1. CGa2Ti6 (space group P-62m): DFT (r2SCAN) E_form -0.49 eV per atom
2. As3ClO6Pb2 (space group Pnma): r²SCAN+rVV10 mean atomic volume 17.5 Å³ per atom [experimental value: volume 17.87 Å³/atom (diffraction)]
3. La4Ir3 (space group C2/m): DFT (r2SCAN) wavelength of the dip in reflectivity 650 nm, reflectance at the dip minimum 43 %
4. GeIn2N4Zn (space group I-42m): DFT (r2SCAN) dE_g/dP 24.5 meV/GPa, calculated change in band gap per unit volumetric strain -3.87 eV, calculated volume deformation potential of the minimum direct band gap -3.87 eV, bulk modulus of elasticity 158 GPa